First-principles data

crystal, space group, system, lab value, theory, result
monoclinic ZrSi2O6, No. 15, compare: mixture, -, RPBE, volume V from the Hammer–Hansen–Nørskov functional (RPBE) 13.59 Å³ per atom; ΔEf (RPBE) -2.814 eV/atom
trigonal intermetallic TiRu3Be8, No. 156, compare: mixture, -, RPBE, volume V from the Hammer–Hansen–Nørskov functional (RPBE) 9.96 Å³ per atom; ΔEf (RPBE) -0.424 eV/atom
rhombohedral zirconium niobium carbide ZrNb3C4, No. 166, compare: mixture, -, RPBE, volume V from the Hammer–Hansen–Nørskov functional (RPBE) 11.83 Å³ per atom; ΔEf (RPBE) -0.592 eV/atom
cubic intermetallic Ni2TiIn, No. 225, compare: mixture, formation enthalpy -114 kJ/mol (by high-temperature direct reaction calorimetry), RPBE, volume V from the Hammer–Hansen–Nørskov functional (RPBE) 14.78 Å³ per atom; ΔEf (RPBE) -0.321 eV/atom
orthorhombic intermetallic Y4Ni3Al, No. 25, compare: elements, -, RPBE, volume V from the Hammer–Hansen–Nørskov functional (RPBE) 22.10 Å³ per atom; ΔEf (RPBE) -0.413 eV/atom
Zr2CS MAX phase, P63/mmc, compare: mixture, volume 15.12 Å³/atom (diffraction), RPBE, volume V from the Hammer–Hansen–Nørskov functional (RPBE) 15.77 Å³ per atom; ΔEf (RPBE) -1.306 eV/atom
güggenite (Cu2MgO3), -, compare: mixture, volume 9.94 Å³/atom (diffraction), RPBE, volume V from the Hammer–Hansen–Nørskov functional (RPBE) 10.96 Å³ per atom; ΔEf (RPBE) -1.101 eV/atom; largest magnetic moment on any atom in GGA-RPBE 0.40 Bohr magnetons
orthorhombic intermetallic CaAg, No. 63, compare: elements, "volume 27.05 Å³/atom (diffraction), formation enthalpy -56 kJ/mol (by solution calorimetry)", RPBE, volume V from the Hammer–Hansen–Nørskov functional (RPBE) 28.77 Å³ per atom; ΔEf (RPBE) -0.336 eV/atom